DFT results

In3Sn2Mo2S4 in R-3m was studied in r2SCAN+rVV10, where its average volume per atom equals 21.8 A^3/atom.

Within r2SCAN+rVV10, Bi2O5 in C2/c is found to have an average volume per atom of 13.3 A^3/atom.

Within r2SCANh, La<sub>3</sub>BeTiS<sub>7</sub> in No. 173 is found to have an average volume per atom of 22.4 A^3/atom.

Within r2SCAN+U, ZrNb<sub>2</sub>V<sub>2</sub>O<sub>6</sub> in No. 63 is found to have an average volume per atom of 11.3 A^3/atom.

Within r2SCAN, Rb2CuNbTe4 in Pca21 is found to have an average volume per atom of 38.5 A^3/atom.

Within r2SCAN, ordered Ge<sub>0.25</sub>Si<sub>0.75</sub> in No. 166 is found to have an average volume per atom of 20.7 A^3/atom.

K<sub>2</sub>Li<sub>2</sub>Ba<sub>4</sub>Ag<sub>4</sub>Po<sub>3</sub>Te<sub>9</sub> in No. 44 was studied in r2SCAN+rVV10, where its average volume per atom equals 31.3 A^3/atom.

Within r2SCAN, GdBiFe<sub>2</sub>O<sub>6</sub> in No. 11 is found to have an average volume per atom of 11.7 A^3/atom.

BiAl3S3 in R3m, #160 was studied in r2SCAN+rVV10, where its average volume per atom equals 23.6 A^3/atom.

Within r2SCAN, silicon dioxide in No. 192 is found to have an average volume per atom of 14.2 A^3/atom. In the lab, SiO2 (P3221) shows a volume of 12.56 Å³/atom (diffraction).

Within r2SCAN, Hg5Al2Te8 in I-4m2 is found to have an average volume per atom of 34.0 A^3/atom.

Within r2SCAN, CaCu<sub>4</sub>As<sub>2</sub> in No. 166 is found to have an average volume per atom of 15.8 A^3/atom.

HoYO<sub>2</sub>(O<sub>2</sub>) in No. 8 was studied in r2SCAN, where its average volume per atom equals 12.7 A^3/atom.

Within r2SCAN, Li<sub>3</sub>NiIr<sub>5</sub>Zn in No. 1 is found to have an average volume per atom of 13.2 A^3/atom.

Within r2SCAN, MnFeAl<sub>2</sub> in No. 139 is found to have an average volume per atom of 13.4 A^3/atom.

Within r2SCAN, Co3Ge7 in Im-3m is found to have an average volume per atom of 14.4 A^3/atom.